Bi1 In2 Sb1 (P4mm), P = 6 GPa by r²SCAN+D3(BJ) -> lowest optical phonon at the zone centre (negative if imaginary) 48.95 cm⁻¹
S1 Se1 Zr1, 2D slab by PBEsol (remark: doubtful) -> electron affinity 5.2 eV
Se1 Zn1 by PBE+U -> shear modulus (Hill average) 27.50 GPa, Young's modulus (Hill average) 71.03 GPa, elastic constant C11 80.09 GPa, elastic constant C12 45.08 GPa, elastic constant C44 37.23 GPa [measured: shear modulus 29.1 GPa, Young's modulus 71 GPa (298 K, Irtran 4), C11 86.4 GPa (cubic), C12 48.8 GPa (cubic ZnS structure), C44 44.05 GPa (cubic, single crystal, 298 K, constant E)]
alpha-ZrSi (Pnma) by PBE -> lowest optical phonon at the zone centre (negative if imaginary) 147.0 cm⁻¹
wurtzite LiF (P63mc), under biaxial strain of +2% in the (0001) plane, other dimensions fixed by PBEsol -> static dielectric constant 5 [measured: unstrained LiF (Fm-3m): static permittivity 8.9 (table mostly at 300 K)]
Bi1 Cr1 O5 Ti1 (C2/m) by PBE+U -> lattice constant a 12.11 Å, lattice constant b 6.876 Å, lattice constant c 5.967 Å, β of the conventional cell 101.2 °
ordered Hg0.5Zn0.5Se0.5Te0.5 (R3m) by PBEsol+D3(BJ) -> volume 27 Å³ per atom
ordered ZnS0.25Se0.5Te0.25 (P3m1), biaxial ε_∥ = +1.6%, (0001) plane by r²SCAN -> computed band gap 0.9 eV
ordered MoS0.5Se1.5, 2D slab by LDA (remark: doubtful) -> ionization potential 5.9 eV
Pb1 Si14 Sn1 (P-42m) by GFN1-xTB (tight binding) -> shear modulus (Hill average) 36.56 GPa, Young's modulus (Hill average) 94.86 GPa, elastic constant C11 114.2 GPa, elastic constant C12 59.89 GPa, elastic constant C13 59.86 GPa, elastic constant C33 114.8 GPa
C5 Pb1 Si4 (R3m), biaxial ε_∥ = +2.4%, (0001) plane by GFN1-xTB (tight binding) -> mean electron effective mass 0.43 electron masses
Ti2TaPd3Si3 (Amm2), +4.5% shear strain between [010] and [100] by PBE -> density of states within about 0.2 eV of the Fermi level 0.499 states/eV per atom, energy relative to the unstrained cell 11.11 meV/atom, shear stress 5.180 GPa
Cd (Fm-3m) by LDA (remark: doubtful: it includes the strain energy of another functional's geometry) -> energy relative to the hcp structure 19.68 meV/atom
F4 Li1 Sc1 (R-3m) by LDA -> formation energy -3.7 eV per atom
Al2 N6 Sc3 Y1 (Pmm2) by PBE -> computed smallest direct gap 0.533 eV
ordered In0.5Al0.5N (P3m1), -0.75% uniaxial deformation along [0001] by PBEsol -> lattice constant a 3.311 Å, lattice constant c 5.401 Å, density 5.500 g/cm³, mean distance to the nearest neighbour 1.949 Å, shortest distance from In to its first shell of neighbours 2.088 Å, longest distance from In to its first shell of neighbours 2.165 Å
Hg4Se3S (P-43m) by r²SCAN+D4 -> computed band gap 0.0 eV
ordered Cs0.5Li0.5TaO3 (Fm-3m) by PBE -> formation energy -2.4 eV per atom
Mn2Pt2GaBi (R3m), spins alternating (0001) planes by PBE -> computed band gap 0.0 eV
YF3 (R-3c) by PBEsol -> mean electronic relative permittivity 1.986, long-wavelength refractive index (mean over directions) 1.409, birefringence (extraordinary less ordinary index) 0.000 [measured: YF3 (Pnma): electronic permittivity 2.289 (along a, 295 K, polarized infrared reflectance), refractive index 1.46 (at 2500 nm)]
beta-MnO2 (P42/mnm), -2.4% biaxial strain in the (001) plane by MACE-MPA-0 (machine-learned potential) -> energy relative to the unstrained cell 10.59 meV/atom, mean in-plane stress, positive in tension -7.764 GPa
O6 Os1 Sr2 Zr1 (P4/mmm) by PW91 -> density of states within about 0.2 eV of the Fermi level 0.331 states/eV per atom, spin polarisation near the Fermi level 1.09 %, largest spin moment on one atom 0.058 μB
hexagonal GeSb4Te7 (P-3m1), +0.5% biaxial strain in the (0001) plane by rev-vdW-DF2 -> lattice constant a 4.326 Å, lattice constant c 23.52 Å, density 6.328 g/cm³, mean distance to the nearest neighbour 3.038 Å, shortest distance from Ge to its first shell of neighbours 3.010 Å, longest distance from Ge to its first shell of neighbours 3.010 Å [measured: unstrained GeSb4Te7 (P-3m1): a = 4.27, c = 23.84 Å (powder, X-ray diffraction); unstrained GeSb4Te7 (trigonal, P-3m1): density 6.503 g/cm³ (calculated from lattice parameters)]
Cd1 S3 Zn2 (Imm2), biaxial ε_∥ = -0.5%, (100) plane by PBE -> computed band gap 1.6 eV
Cs (Im-3m) by r²SCAN+D3(BJ)+SOC -> density of states within about 0.2 eV of the Fermi level 1.174 states/eV per atom, mean Fermi velocity 6.100 10⁵ m/s
2H-SiC (P63mc), started as wurtzite by GFN1-xTB (tight binding) -> energy relative to the P3m1 structure 22.94 meV/atom
ordered AgCl0.5Br0.5 (R-3m), biaxial ε_∥ = +1.5%, (0001) plane by PET-OMat-S (machine-learned potential) -> volume 24 Å³ per atom
C3 Hf1 Nb4 (P63/mmc), biaxial ε_∥ = -3%, (0001) plane by PBEsol -> density of states within about 0.4 eV of the Fermi level 0.517 states/eV per atom, energy relative to the unstrained cell 40.87 meV/atom, mean in-plane stress, positive in tension -16.51 GPa
Re1 S4 Te4 W3 (Pm) by PBEsol -> density of states within about 0.4 eV of the Fermi level 0.359 states/eV per atom
C (Fd-3m) by r²SCAN -> bulk modulus 450 GPa [measured: bulk modulus 445 GPa (diamond, adiabatic)]
ZrTaMn (Imma), -2% biaxial strain in the (010) plane by PBE -> lattice constant a 5.135 Å, lattice constant b 5.668 Å, lattice constant c 7.005 Å, density 10.66 g/cm³, mean distance to the nearest neighbour 2.674 Å, shortest distance from Mn to its first shell of neighbours 2.568 Å
ordered Ga0.5Al0.5N (Pmn21), P = 4 GPa by GW (G0W0 from PBEsol) -> computed smallest direct gap 4.563 eV